{"compound": "PrSbTe", "space_group": "I4/mmm", "method": "DFT (PBE)", "volume [A^3/atom]": 30.8}
{"compound": "yttrium copper sulfide YCuS2", "space_group": "Pnma", "method": "r2SCAN meta-GGA", "ΔHf [eV atom⁻¹]": -1.61}
{"compound": "U2PS", "space_group": "C2/c", "method": "r2SCAN meta-GGA", "ρ_calc [g cm⁻³]": 9.97, "energy relative to competing phases [meV/atom]": -11, "E_coh [eV atom⁻¹]": 5.90, "electronic DOS g(EF) [per eV per atom]": 0.67}
{"compound": "barium strontium copper oxide Ba3SrCuO5", "space_group": "Imm2", "method": "r2SCAN meta-GGA", "ρ_calc [g cm⁻³]": 5.93, "energy relative to competing phases [meV/atom]": 28, "E_coh [eV atom⁻¹]": 5.03}
{"compound": "potassium tin arsenide KSnAs", "space_group": "P-43m", "method": "r2SCAN meta-GGA", "volume [A^3/atom]": 31.7, "expt.": "KSnAs (P63mc): volume 31.21 Å³/atom (diffraction)"}
{"compound": "ε-Zn(OH)2", "method": "r²SCAN+rVV10", "volume [A^3/atom]": 10.3, "expt.": "volume 10.65 Å³/atom (5 K, diffraction)"}
{"compound": "NiAs-type MnSb", "space_group": "P63/mmc", "method": "DFT (PBE)", "ρ_calc [g cm⁻³]": 7.23, "energy relative to competing phases [meV/atom]": 6, "E_coh [eV atom⁻¹]": 3.30, "electronic DOS g(EF) [per eV per atom]": 0.56, "expt.": "density 6.9 g/cm³"}
{"compound": "GdGaAl intermetallic", "space_group": "P-6m2", "method": "r2SCAN meta-GGA", "largest atomic magnetic moment [μB]": 7.20, "μ_0M_s [T]": 0.00, "Fermi-level spin polarization magnitude [%]": 0.0, "FM stabilisation energy against the most favourable competing order [meV per magnetic atom]": -13}
{"compound": "manganese palladium fluoride MnPdF4", "space_group": "Pmn2_1", "method": "r²SCAN+U fit to orders", "magnon velocity vm by energy-mapping analysis [km s⁻¹]": 9.2, "mean-field Néel temperature T_N from energy mapping [K]": 339}
{"compound": "gallium chromium selenide GaCrSe3", "space_group": "Pnma", "method": "HSE06 hybrid DFT", "computed Eg^dir [eV]": 1.98}
{"compound": "Au7P10I", "space_group": "P-31m", "method": "r2SCAN meta-GGA", "ρ_calc [g cm⁻³]": 8.03, "energy relative to competing phases [meV/atom]": -33, "E_coh [eV atom⁻¹]": 3.47}
{"compound": "lithium iron chromium oxide Li4FeCr3O8", "space_group": "P-4m2", "method": "r²SCAN+U", "net magnetization [μB/atom]": 0.00}
{"compound": "BaGa2Sb2O7", "space_group": "R32", "method": "r2SCAN meta-GGA", "net magnetization [μB/atom]": 0.00}
{"compound": "thallium vanadium sulfide Tl3VS4", "space_group": "I-43m", "method": "r2SCAN meta-GGA", "net magnetization [μB/atom]": 0.00}
{"compound": "GdAu", "space_group": "Immm", "method": "r2SCAN meta-GGA", "volume [A^3/atom]": 24.4, "expt.": "GdAu (Pm-3m): volume 23.35 Å³/atom (diffraction)"}
{"compound": "vanadium platinum boride V2PtB2", "space_group": "Cmmm", "method": "r2SCAN meta-GGA", "net magnetization [μB/atom]": 0.00}